Simulation summary

PBEsol gives InGa3P3As [Cm] a formation energy of -0.31 eV per atom.
r2SCAN gives BiSnSbSe4 [R3m, rhombohedral] (uniaxially strained by +2% along [0001]) a density of states within about 0.2 eV of the Fermi level of 0.413 states/eV per atom, an energy relative to the unstrained cell of 0.628 meV/atom and a uniaxial stress, positive in tension of 0.241 GPa.
MACE-MPA-0 (machine-learned potential) gives wurtzite CdO [P63mc, hexagonal] a volume of 17.0 Å³ per atom. Experiment gives CdO (Fm-3m) a volume of 12.94 Å³/atom (diffraction).
PBE+D3 predicts that Na2Te3 [Cmce, orthorhombic] (remark: doubtful: it relaxed to a cell whose proportions differ from the given one's by over 8%) has a volume of 31.0 Å³ per atom.
PBE+D3 predicts that B1 AgCl (remark: without LO-TO splitting) has a highest zone-center phonon of 104 cm⁻¹. Experiment gives AgCl (Fm-3m) a highest zone-centre phonon of 119 cm⁻¹ (25 K, far-infrared reflection).
HSE06+D3(BJ) gives AlBP2 [P-4m2, tetragonal] a theoretical smallest direct gap of 1.517 eV.
r2SCAN gives Si2CGe [R3m, rhombohedral] (remark: doubtful: it includes the strain energy of another functional's geometry) a formation energy of 0.38 eV per atom.
PBE+D3(BJ) gives CuLi2S2 [I-4, tetragonal] (remark: doubtful: it includes the strain energy of another functional's geometry) an energy relative to the P-4m2 order with 67% unlike pairs of 34.36 meV/atom.
PBE predicts that Ga2O3 [P-3m1, trigonal] (remark: doubtful: it relaxed to a cell whose proportions differ from the given one's by over 8%) has an electron effective mass of 0.32 electron masses. Experimentally, Ga2O3 (β, C2/m) has an electron mass of 0.28 m_e (single crystal, approximate).
MACE-MPA-0 (machine-learned potential) gives face-centered cubic Cu a volume of 12.1 Å³ per atom. In the lab, it shows a volume of 11.81 Å³/atom (diffraction).
r2SCAN gives PbAl2B2O7 [R32] a hole mass (harmonic mean over directions) of 3.154 m_e.
PET-OMat-S (machine-learned potential) gives Zn5CdP4 [P-42m, tetragonal] a formation energy of 0.02 eV per atom.
r2SCAN gives YbNaSe2 [R-3m, rhombohedral] a volume of 24.5 Å³ per atom. In experiments on it, the volume is 24.67 Å³/atom (298 K, diffraction).
PET-OMat-S (machine-learned potential) predicts that WTaC2 [P-6m2, hexagonal] has a volume of 12.7 Å³ per atom.
PBEsol gives Sn2Cu3Ni3 [Pmm2, orthorhombic] a volume of 13.2 Å³ per atom.
r2SCAN predicts that Ta2BiLuSe8 [Cm, monoclinic] has a hole mass (harmonic mean over directions) of 0.972 m_e.
PBE predicts that SnCsClI2 [Pmmm, orthorhombic] (uniaxially strained by -0.5% along [010]) has a volume of 43.8 Å³ per atom.
PBEsol gives CuAl2 [P-3m1, trigonal] (remark: without LO-TO splitting) a highest zone-center phonon of 347 cm⁻¹.
AM05 predicts that Zr3Mo3CN5 [P3m1] (remark: doubtful: it includes the strain energy of another functional's geometry) has a formation energy of -1.09 eV per atom.
PBE+D3(BJ) gives Cs3SbAsBr9 [P3m1, trigonal] an electron effective mass of 0.35 electron masses.
HSE06@PBE predicts that Ga2CdGeN4 [I-4, tetragonal] has a theoretical smallest direct gap of 2.072 eV.
PBEsol predicts that Ba2YNbO6 [Fm-3m] (+1.8% shear strain between [110] and [001]) (remark: without LO-TO splitting) has a highest zone-center phonon of 805 cm⁻¹. Experiment gives unstrained Ba2YNbO6 (Fm-3m) a highest zone-centre phonon of 806 cm⁻¹ (powder, Raman).
PBEsol gives YGaSc2N4 [Imm2, orthorhombic] a volume of 11.8 Å³ per atom.
PBE gives CaLiCsF4 [P4/mmm, tetragonal] a density of 2.893 g/cm³, a mean distance to the nearest neighbour of 2.379 Å, a lattice constant a of 4.363 Å, a lattice constant c of 7.717 Å and a mean distance from the Ca site to its 6 nearest neighbours of 2.192 Å.
vdW-DF-cx predicts that VTaN2 [P-6, hexagonal] (-2% (0001) biaxial strain) has a theoretical band gap of 0.00 eV.
HSE03 predicts that Al2AsSb [R3m, rhombohedral] has a theoretical band gap of 0.91 eV.
PBEsol predicts that GeSn5 [I-4m2] (at 1 GPa) has a lattice constant a of 4.491 Å, a lattice constant c of 19.08 Å, a density of 5.750 g/cm³, a mean distance to the nearest neighbour of 2.732 Å and a mean distance from the Sn site to its 4 nearest neighbours of 2.768 Å.
PBE predicts that AlInSb2 [P3m1, trigonal] has a volume of 33.2 Å³ per atom.
PBE predicts that a two-dimensional structure of GaAsP2 (uniaxial strain of +1.5% parallel to the shortest primitive vector) has a lattice constant a of 3.750 Å, a lattice constant b of 21.25 Å, a mean distance to the nearest neighbour of 2.348 Å, a height between the outermost atoms of 5.218 Å, a shortest distance from P to its first shell of neighbours of 2.306 Å and a longest distance from P to its first shell of neighbours of 2.450 Å.
PBEsol gives MnCoPtNi [Pmmm] (-2.25% biaxial strain in the (100) plane) a volume of 11.7 Å³ per atom.
PBEsol gives TaWS4 [P-6m2, hexagonal] a density of states within about 0.2 eV of the Fermi level of 0.387 states/eV per atom.
rev-vdW-DF2 gives Si3C2Sn [P3m1, trigonal] a density of states within about 0.2 eV of the Fermi level of 0.264 states/eV per atom.